When In₃Te₂S₂ in C2/m, monoclinic is calculated with DFT (r2SCAN), the N(E) within ~0.4 eV of EF is 0.225 states/eV per atom, the G_Hill is 21.82 GPa, the Hill Young's modulus EH is 56.24 GPa, the frequency of the highest optical mode at Γ in the computed cell is 226.1 1/cm, the Poisson's ratio (Voigt–Reuss–Hill average) is 0.289 and the polycrystalline longitudinal sound velocity is 3.533 km/s.

We ran DFT (PBEsol) on Ta₄CoSi in I422, tetragonal and found that its formation enthalpy is -0.47 eV/atom.

We ran DFT (LDA) on In₂Ga₂P₂SbAs in P2, monoclinic and found that its atomic volume is 24.8 Å³ per atom.

When TiVP in Pmmn is calculated with DFT (PBEsol), the lattice parameter along the a axis is 3.335 Å, the unit-cell parameter b is 3.581 Å, the lattice parameter c is 6.652 Å, the theoretical density is 5.425 g/cm^3 and the average nearest-neighbor distance is 2.465 Å.

We ran hybrid DFT (HSE06) on VNi₂ in Cmcm, orthorhombic (remark: doubtful) and found that its formation enthalpy is -0.17 eV/atom.

We ran DFT (r2SCAN) on InAl3P2As2 in R3m (+2% biaxial strain in the (0001) plane, other dimensions held) and found that its E_strained − E_unstrained is 10.45 meV per atom and its mean in-plane stress (negative in compression) is 3.490 GPa.

We ran PBEsol+DMFT on TaNbWMo in I4/mmm, tetragonal and found that its highest long-lived on-site d-electron moment in the paramagnetic (PM) phase is 0.047 Bohr magnetons, its largest unscreened (instantaneous) d-shell local moment is 1.738 Bohr magnetons and its effective mass enhancement is 1.045.

We ran DFT (PBEsol) on Zr₃Te in Pm3̄n, cubic and found that its atomic volume is 21.2 Å³ per atom.

When TiCu2Si in P4/mmm is calculated with SevenNet-l3i5 (machine-learned potential), the formation enthalpy is -0.26 eV/atom.

When Mg₃PtZn₃Ge₂ in P6̄2m, hexagonal is calculated with r2SCAN-L, the N(E) within ~0.2 eV of EF is 0.275 states/eV per atom.

We ran DFT (r2SCAN) on LaAgInGa2 in Imm2 (remark: doubtful: two programs disagree under PBEsol) and found that its average nearest-neighbor distance is 2.741 Å and its lattice parameter c is 11.50 Å.

We ran DFT (r2SCAN) on Mg2PN3 in Cmc21 (-1% biaxial strain in the (100) plane) and found that its computed band-gap energy is 4.45 eV. In the lab, unstrained Mg2PN3 (Cmc21) shows a band gap of 5.3 eV (powder, N K-edge X-ray emission and absorption spectroscopy).

When GaSc₂Al₂N₅ in C2, monoclinic is calculated with PET-MAD-S 1.6 (machine-learned potential), the K0 is 173 GPa.

We ran PET-OMat-S (machine-learned potential) on Ti₂Mo₂Cu in I4/mmm, tetragonal and found that its atomic volume is 15.3 Å³ per atom.

When SrGeS2 in R-3m is calculated with DFT (PBEsol), the electron band mass is 0.27 m_e.

When La₂CoSi in R3m, rhombohedral is calculated with DFT (r2SCAN), the formation enthalpy is -0.44 eV/atom.

We ran MACE-MPA-0 (machine-learned potential) on CaPtPb₂O₆ in Cmmm, orthorhombic and found that its K0 is 90 GPa.

When Li₂CuNi₅ in I4/mmm, tetragonal is calculated with DFT (r2SCAN), the formation enthalpy is 0.08 eV/atom.

We ran DFT (r2SCAN) on La2InFeO6 in R-3 (remark: not the ground state) and found that its maximum spin magnetic moment on a single atom is 4.053 Bohr magnetons.

When Ta₃In in P4/mmm, tetragonal is calculated with HSE12s, the Debye temperature derived from elastic moduli is 304.3 K.

When SrAg₄Hg in P6̄m2, hexagonal is calculated with DFT (LDA), the N(E) within ~0.4 eV of EF is 0.366 states/eV per atom.

When Zn7S4Se3 in R3m is calculated with PET-OMat-S (machine-learned potential), the G_Hill is 30.57 GPa, the Hill Young's modulus EH is 78.84 GPa, the C11 is 105.6 GPa, the C12 is 45.96 GPa, the C13 is 33.87 GPa and the C33 is 123.8 GPa.

When HfMnAu4 in P4/mmm (at 4 GPa) is calculated with DFT (r2SCAN), the minimum optical phonon frequency ω_min at the Γ point (imaginary modes negative) is 60.24 1/cm.

We ran MS1 on Bi₃PS₂ in Immm, orthorhombic and found that its formation enthalpy is 0.05 eV/atom.

We ran optB88-vdW on InGa₂Al₂N₅ in R3m, rhombohedral (remark: doubtful: it includes the strain energy of another functional's geometry) and found that its formation enthalpy is -0.96 eV/atom.

We ran DFT (r2SCAN) on PbMg5Se6 in C2/m and found that its formation enthalpy is -1.29 eV/atom.

When Pb₄Sn₂SeSTe₄ in Cm, monoclinic is calculated with DFT (PBEsol) (remark: doubtful: the gap is so narrow that the bands may be inverted), the electron band mass is 0.10 m_e.

We ran DFT (PBEsol) on MgZn₂CdS₂Se₂ in Pm, monoclinic and found that its electron band mass is 0.14 m_e.

When NaHF2 in Pnnm is calculated with DFT (PBEsol), the direction-averaged optical dielectric constant is 1.783 and the direction-averaged n(0) is 1.335. Experiment gives NaHF2 (R-3m) a refractive index of 1.33 (single crystal, at 589 nm, along c).

We ran DFT (LDA) on ordered Ba₀.₇₅Sr₀.₂₅ in P6̄m2, hexagonal and found that its formation enthalpy is 0.01 eV/atom.

When MgZrRhZn in F4̄3m, cubic is calculated with PET-OMat-S (machine-learned potential) (remark: without LO-TO splitting), the highest optical phonon frequency at Γ is 261 1/cm.

When MgInAlO₄ in R3m, rhombohedral is calculated with DFT (r2SCAN), the lattice parameter along the a axis is 3.280 Å, the lattice parameter c is 25.11 Å, the theoretical density is 4.900 g/cm^3, the average nearest-neighbor distance is 1.939 Å, the shortest Al–neighbor distance in the first coordination shell is 1.851 Å and the maximum first-shell bond length around aluminum is 1.894 Å.